compound; space group; system; experimental value; method; remark; result
rock-salt MgS; Fm3̄m, cubic; temperature: 300; -; DFT-HSE06; -; "HSE06 BTE lattice thermal conductivity κL in the best-conducting direction at 300 K 15.76 W/mK; HSE06-BTE average κ_lat at 300 K with no isotope scattering 16.48 W/mK; relative contribution of four-phonon processes to the scattering of heat-carrying modes at 300 K, from the Boltzmann transport equation with HSE06 20.6 %; phonon mean free path at 50% cumulative lattice thermal conductivity at 300 K (BTE, HSE06) 16.9 nm; κL along a at 300 K (HSE06, BTE) 15.76 W/mK; phononic thermal conductivity κph parallel to the crystallographic b axis at 300 K from the BTE at the HSE06 level 15.76 W/mK"
hexagonal holmium niobium oxide (HoNb₃O₆); P6₃22, hexagonal; temperature: 300; -; DFT-HSE06; -; "HSE06 BTE lattice thermal conductivity κL in the best-conducting direction at 300 K 36.44 W/mK; HSE06-BTE average κ_lat at 300 K with no isotope scattering 27.96 W/mK; relative contribution of four-phonon processes to the scattering of heat-carrying modes at 300 K, from the Boltzmann transport equation with HSE06 2.8 %; phonon mean free path at 50% cumulative lattice thermal conductivity at 300 K (BTE, HSE06) 37.4 nm; κL along a at 300 K (HSE06, BTE) 36.44 W/mK; phononic thermal conductivity κph parallel to the crystallographic b axis at 300 K from the BTE at the HSE06 level 36.44 W/mK"
TlCu3Sc2S5; Cmcm; temperature: 300; -; DFT-HSE06; -; "HSE06 BTE lattice thermal conductivity κL in the best-conducting direction at 300 K 1.48 W/mK; HSE06-BTE average κ_lat at 300 K with no isotope scattering 1.04 W/mK; relative contribution of four-phonon processes to the scattering of heat-carrying modes at 300 K, from the Boltzmann transport equation with HSE06 15.8 %; phonon mean free path at 50% cumulative lattice thermal conductivity at 300 K (BTE, HSE06) 11.1 nm; κL along a at 300 K (HSE06, BTE) 1.48 W/mK; phononic thermal conductivity κph parallel to the crystallographic b axis at 300 K from the BTE at the HSE06 level 0.66 W/mK"
BiVO4; P21/c; temperature: 300; BiVO4 (C2/c): thermal conductivity 1.74 W/(m K) (polycrystal, 96% dense, 295 K, laser flash diffusivity with DSC heat capacity); DFT-HSE06; -; "HSE06 BTE lattice thermal conductivity κL in the best-conducting direction at 300 K 1.81 W/mK; HSE06-BTE average κ_lat at 300 K with no isotope scattering 1.35 W/mK; relative contribution of four-phonon processes to the scattering of heat-carrying modes at 300 K, from the Boltzmann transport equation with HSE06 17.5 %; phonon mean free path at 50% cumulative lattice thermal conductivity at 300 K (BTE, HSE06) 5.8 nm; κL along a at 300 K (HSE06, BTE) 1.11 W/mK; phononic thermal conductivity κph parallel to the crystallographic b axis at 300 K from the BTE at the HSE06 level 1.15 W/mK"
orthorhombic Ga₂ZnGeN₄; Pmn2₁, orthorhombic; temperature: 300; -; DFT-HSE06; -; "HSE06 BTE lattice thermal conductivity κL in the best-conducting direction at 300 K 97.81 W/mK; HSE06-BTE average κ_lat at 300 K with no isotope scattering 101.35 W/mK; relative contribution of four-phonon processes to the scattering of heat-carrying modes at 300 K, from the Boltzmann transport equation with HSE06 3.3 %; phonon mean free path at 50% cumulative lattice thermal conductivity at 300 K (BTE, HSE06) 608.3 nm; κL along a at 300 K (HSE06, BTE) 89.29 W/mK; phononic thermal conductivity κph parallel to the crystallographic b axis at 300 K from the BTE at the HSE06 level 91.90 W/mK"
monoclinic strontium bismuth scandium oxide (Sr₂BiScO₆); P2₁/c, monoclinic; -; -; DFT-HSE06; -; HSE06 BTE lattice thermal conductivity κL in the best-conducting direction at 300 K 3.90 W/mK
rhombohedral scandium tantalum sulfide (ScTa₃S₆); R32, rhombohedral; temperature: 300; -; DFT-HSE06; -; "HSE06 BTE lattice thermal conductivity κL in the best-conducting direction at 300 K 37.45 W/mK; HSE06-BTE average κ_lat at 300 K with no isotope scattering 29.25 W/mK; relative contribution of four-phonon processes to the scattering of heat-carrying modes at 300 K, from the Boltzmann transport equation with HSE06 3.0 %; phonon mean free path at 50% cumulative lattice thermal conductivity at 300 K (BTE, HSE06) 148.4 nm; κL along a at 300 K (HSE06, BTE) 37.45 W/mK; phononic thermal conductivity κph parallel to the crystallographic b axis at 300 K from the BTE at the HSE06 level 37.45 W/mK"
monoclinic copper magnesium hafnium oxide (Cu₂MgHfO₄); C2/m, monoclinic; temperature: 300; -; DFT-HSE06; -; "HSE06 BTE lattice thermal conductivity κL in the best-conducting direction at 300 K 19.81 W/mK; HSE06-BTE average κ_lat at 300 K with no isotope scattering 13.27 W/mK; relative contribution of four-phonon processes to the scattering of heat-carrying modes at 300 K, from the Boltzmann transport equation with HSE06 10.3 %; phonon mean free path at 50% cumulative lattice thermal conductivity at 300 K (BTE, HSE06) 118.0 nm; κL along a at 300 K (HSE06, BTE) 19.30 W/mK; phononic thermal conductivity κph parallel to the crystallographic b axis at 300 K from the BTE at the HSE06 level 12.46 W/mK"
monoclinic VSnMgO₃F₃; P2₁, monoclinic; temperature: 300; -; DFT-HSE06; without scattering by spins; "HSE06 BTE lattice thermal conductivity κL in the best-conducting direction at 300 K 17.01 W/mK; HSE06-BTE average κ_lat at 300 K with no isotope scattering 9.89 W/mK; κL along a at 300 K (HSE06, BTE) 4.59 W/mK; phononic thermal conductivity κph parallel to the crystallographic b axis at 300 K from the BTE at the HSE06 level 7.74 W/mK; lattice thermal conductivity along the c axis at 300 K (BTE, HSE06) 17.01 W/mK"
15R-ZnS; -; temperature: 300; ZnS (wurtzite, P63mc): thermal conductivity 27 W/(m K) (in the basal plane); DFT-HSE06; -; "HSE06 BTE lattice thermal conductivity κL in the best-conducting direction at 300 K 30.06 W/mK; HSE06-BTE average κ_lat at 300 K with no isotope scattering 32.65 W/mK; relative contribution of four-phonon processes to the scattering of heat-carrying modes at 300 K, from the Boltzmann transport equation with HSE06 18.1 %; phonon mean free path at 50% cumulative lattice thermal conductivity at 300 K (BTE, HSE06) 333.1 nm; κL along a at 300 K (HSE06, BTE) 30.06 W/mK; phononic thermal conductivity κph parallel to the crystallographic b axis at 300 K from the BTE at the HSE06 level 30.06 W/mK"
orthorhombic Be₂Ge₅N₈; Pmn2₁, orthorhombic; temperature: 300; -; DFT-HSE06; -; "HSE06 BTE lattice thermal conductivity κL in the best-conducting direction at 300 K 57.62 W/mK; HSE06-BTE average κ_lat at 300 K with no isotope scattering 57.21 W/mK; relative contribution of four-phonon processes to the scattering of heat-carrying modes at 300 K, from the Boltzmann transport equation with HSE06 1.3 %; phonon mean free path at 50% cumulative lattice thermal conductivity at 300 K (BTE, HSE06) 263.2 nm; κL along a at 300 K (HSE06, BTE) 57.62 W/mK; phononic thermal conductivity κph parallel to the crystallographic b axis at 300 K from the BTE at the HSE06 level 36.41 W/mK"
chalcopyrite ZnSiN₂; -; temperature: 300; -; DFT-HSE06; -; "HSE06 BTE lattice thermal conductivity κL in the best-conducting direction at 300 K 56.89 W/mK; HSE06-BTE average κ_lat at 300 K with no isotope scattering 56.31 W/mK; relative contribution of four-phonon processes to the scattering of heat-carrying modes at 300 K, from the Boltzmann transport equation with HSE06 3.5 %; phonon mean free path at 50% cumulative lattice thermal conductivity at 300 K (BTE, HSE06) 608.1 nm; κL along a at 300 K (HSE06, BTE) 52.16 W/mK; phononic thermal conductivity κph parallel to the crystallographic b axis at 300 K from the BTE at the HSE06 level 52.16 W/mK"
monoclinic cesium gallium oxide (Cs₃GaO₃); P2₁/c, monoclinic; temperature: 300; -; DFT-HSE06; -; "HSE06 BTE lattice thermal conductivity κL in the best-conducting direction at 300 K 0.62 W/mK; HSE06-BTE average κ_lat at 300 K with no isotope scattering 0.50 W/mK; relative contribution of four-phonon processes to the scattering of heat-carrying modes at 300 K, from the Boltzmann transport equation with HSE06 18.5 %; phonon mean free path at 50% cumulative lattice thermal conductivity at 300 K (BTE, HSE06) 2.4 nm; κL along a at 300 K (HSE06, BTE) 0.50 W/mK; phononic thermal conductivity κph parallel to the crystallographic b axis at 300 K from the BTE at the HSE06 level 0.45 W/mK"
gamma′-V2O5; Pnma; temperature: 300; V2O5 (Pmmn): thermal conductivity 4.4 W/(m K) (298 K); DFT-HSE06; -; "HSE06 BTE lattice thermal conductivity κL in the best-conducting direction at 300 K 2.46 W/mK; HSE06-BTE average κ_lat at 300 K with no isotope scattering 1.48 W/mK; relative contribution of four-phonon processes to the scattering of heat-carrying modes at 300 K, from the Boltzmann transport equation with HSE06 35.9 %; phonon mean free path at 50% cumulative lattice thermal conductivity at 300 K (BTE, HSE06) 1.8 nm; κL along a at 300 K (HSE06, BTE) 0.90 W/mK; phononic thermal conductivity κph parallel to the crystallographic b axis at 300 K from the BTE at the HSE06 level 2.46 W/mK"
trigonal Y₂CF₂; P3̄m1, trigonal; temperature: 300; -; DFT-HSE06; -; "HSE06 BTE lattice thermal conductivity κL in the best-conducting direction at 300 K 8.00 W/mK; HSE06-BTE average κ_lat at 300 K with no isotope scattering 6.70 W/mK; relative contribution of four-phonon processes to the scattering of heat-carrying modes at 300 K, from the Boltzmann transport equation with HSE06 8.8 %; phonon mean free path at 50% cumulative lattice thermal conductivity at 300 K (BTE, HSE06) 15.4 nm; κL along a at 300 K (HSE06, BTE) 8.00 W/mK; phononic thermal conductivity κph parallel to the crystallographic b axis at 300 K from the BTE at the HSE06 level 8.00 W/mK"
cubic ordered Ga₀.₇₅Al₀.₂₅P; P4̄3m, cubic; -; -; DFT-HSE06; -; HSE06 BTE lattice thermal conductivity κL in the best-conducting direction at 300 K 62.15 W/mK